Calculated properties

## hexagonal ordered In0.5Ga0.5S0.5Se0.5 (P-6m2, No. 187)
PBEsol+D3(BJ) results
calculated band gap: 0.56 eV

## spinel CdY2Se4 (Fd-3m, No. 227), shear strain of +2.25% between the [110] and [001] directions
WC results
calculated band gap: 0.46 eV

## monoclinic GeC3O8 (C2, No. 5)
GW (G₀W₀@PBE) results
calculated band gap: 7.10 eV

## orthorhombic AgInBi (Imm2, No. 44), +2% strain along [010], no Poisson relaxation
r2SCAN+rVV10 results
calculated band gap: 0.00 eV

## tetragonal LaAgTi2O6 (P4/mmm, No. 123), +3.6% isotropic strain within the (001) plane
HSEsol results
calculated band gap: 3.07 eV

## hexagonal W3ZrS4Se4 (P-6m2, No. 187), -2.4% isotropic strain within the (0001) plane
optB88-vdW results
calculated band gap: 0.00 eV

## TaTi3Si4 (Pm)
DFT (LDA) results
calculated band gap: 0.00 eV

## AgTaO3 (Pm-3m)
GLLB-SC results
calculated band gap: 3.49 eV

## hexagonal ZnSe (zinc monoselenide) (P63mc, No. 186), constrained to the ZnS lattice
PBE0@PBE results
calculated band gap: 3.67 eV
experiment: unstrained ZnSe (wurtzite, P63mc): band gap = 2.8 eV (300 K, direct)

## hexagonal molybdenum(IV) telluride, pressure: 1 GPa
rev-vdW-DF2 results
calculated band gap: 0.62 eV
experiment: MoTe2 (2H (alpha), P63/mmc) at ambient pressure: band gap = 0.96 eV (77 K, scanning tunneling spectroscopy)

## cubic sodium metatantalate
DFT-PBE results
calculated band gap: 2.32 eV
experiment: NaTaO3 (perovskite, Pnma): band gap = 4.0 eV (powder, solid-state synthesis at 850 °C)

## rhombohedral PbGeAs2 (R3m, No. 160)
rSCAN results
calculated band gap: 0.00 eV

## orthorhombic BaY2CuO5 (Y-211) (Immm, No. 71)
DFT-PBE results
calculated band gap: 0.00 eV

## orthorhombic AuBiSn2O6 (Pmm2, No. 25)
PBE0@PBE results
calculated band gap: 1.96 eV

## GeSnO2 (P21/m), on the lattice of CdSnO2
HSE06@PBE results
calculated band gap: 1.47 eV

## tetragonal V2OSeI2 (P4mm, No. 99)
DFT-PBE results
calculated band gap: 0.00 eV

## hexagonal Ba2PtAuAs2 (P-6m2, No. 187)
DFT-PBEsol results
calculated band gap: 0.00 eV

## monoclinic Cd3Ga2SnO8 (Cm, No. 8), -1.2% isotropic strain within the (001) plane
PBE+D3(BJ) results
calculated band gap: 0.63 eV

## rhombohedral LaTaP2Cl2 (R-3m, No. 166)
DFT-HSE06 results
calculated band gap: 0.32 eV

## monoclinic HfPtS2Te2 (Pm, No. 6), -2% isotropic strain within the (001) plane
DFT-PBE results
calculated band gap: 0.00 eV

## trigonal ordered W0.25Mo0.75Se0.25Te1.75 (P3m1, No. 156), -0.75% isotropic strain within the (0001) plane
optB88-vdW results
calculated band gap: 0.58 eV

## hexagonal WS2 (tungsten(IV) sulfide) (P63/mmc, No. 194), -3% isotropic strain within the (0001) plane
GW (G₀W₀@PBE) results
calculated band gap: 1.30 eV
experiment: unstrained WS2 (2H, P63/mmc): band gap = 1.3 eV (bulk)

## orthorhombic AlB7N8 (Cmm2, No. 35), under uniaxial strain of -3% in the [001] direction
r2SCAN+rVV10 results
calculated band gap: 4.46 eV

## TiRu3Al6 (Amm2), at 5 GPa
DFT-r2SCAN results
calculated band gap: 0.00 eV

## monoclinic In2O3 (diindium trioxide) (C2/m, No. 12), +2% isotropic strain within the (100) plane
HSE06@PBE results
calculated band gap: 2.34 eV
experiment: unstrained In2O3 (Ia-3): band gap = 2.6 eV

## CaMg2Sb2 (P-3m1), +1.2% biaxial strain in the (10-10) plane
DFT-PBE results
calculated band gap: 0.78 eV

## hexagonal ordered Si0.5Sn0.5 (P63mc, No. 186)
DFT-HSE06 results
calculated band gap: 0.73 eV

## orthorhombic NaZnHBr2 (Pmmm, No. 47), pressure: 5 GPa
HSE06@PBE results
calculated band gap: 2.59 eV

## Zn2Cl3Br (P3m1)
HSE06@PBE results
calculated band gap: 4.43 eV

## zinc-blende boron nitride, under uniaxial strain of +1.2% in the [110] direction
DFT-PBEsol results
calculated band gap: 4.11 eV
experiment: unstrained BN (zincblende, F-43m): band gap = 6.4 eV (300 K, indirect)

## rhombohedral SnPbSTe (R3m, No. 160), pressure: 4.5 GPa
SCAN results
remark: doubtful: the gap is so narrow that the bands may be crossed or inverted
calculated band gap: 0.14 eV

## cubic CaZrO3 (calcium zirconium trioxide) (Pm-3m, No. 221), constrained to the CaTiO3 lattice
GW (G₀W₀@PBE) results
calculated band gap: 5.36 eV